Simulation summary

crystal; symmetry; system; functional; calculated band gap [eV]; lab value
CdIn2S4; Fd-3m; -; r²SCAN+rVV10; 1.81; band gap = 2.3 eV (thiospinel, powder, UV-vis/NIR diffuse reflectance)
alpha-strontium metasilicate; C2/c; -; DFT-HSE06; 6.40; -
Mg18Hg17SnS36; C2; -; r²SCANh; 1.06; -
Ca8O7(O2); Immm; spin-paired calculation; DFT-r2SCAN; 4.02; -